NaCrF6 (Fm-3m); DFT-PBEsol; atomic volume 17 A^3/atom
TiNb2Ge6 (C222); SG4; atomic volume 16 A^3/atom
InAl2B (C2/m); DFT-r2SCAN; atomic volume 18 A^3/atom
Na3BiO4 (P2/c); DFT-r2SCAN; atomic volume 13 A^3/atom; vs experiment: volume = 13.08 Å³/atom (diffraction)
FePd2Au (P4/mmm); PET-OMat-S (machine-learned potential); atomic volume 15 A^3/atom
WPd8 (I4/mmm); SevenNet-0 (machine-learned potential); atomic volume 15 A^3/atom
PbSbO2I (Cmcm); PBE0; atomic volume 22 A^3/atom
MnPtSe4 (P2/m); SCAN+rVV10; atomic volume 21 A^3/atom
LaNi2AsN (Cmcm); MACE-MPA-0 (machine-learned potential); atomic volume 15 A^3/atom
Mn2Cr3AlSe8 (R-3m); DFT-PBEsol; atomic volume 21 A^3/atom
Zr2CoNi (P2_1/m); EAM (force field) (remark: doubtful: it relaxed to a cell whose proportions differ from the given one's by over 8%); atomic volume 16 A^3/atom
Ga2Al3BSb4As2 (Cm); MACE-MPA-0 (machine-learned potential); atomic volume 26 A^3/atom
SbAsP6 (Pm); rev-vdW-DF2; atomic volume 21 A^3/atom
Ca2Ti2SnO8 (C2/m); MACE-MPA-0 (machine-learned potential); atomic volume 13 A^3/atom
BaRh2Sb (R-3m); DFT-PBEsol; atomic volume 24 A^3/atom
TiMnS4 (C2/m); rVV10; atomic volume 19 A^3/atom